{"formula": "wolframite-type MgMoO4", "sg": "P2/c", "xc": "hybrid DFT (HSE06)", "calculated largest E_g near the Fermi energy [eV]": 3.950, "calculated E_LUMO − E_HOMO [eV]": 3.950, "experiment": "MgMoO4 (C2/m): optical gap = 4.97 eV (the energy at which the edge's Urbach tails converge, from 100 to 500 K, by optical absorption, on a single crystal)"}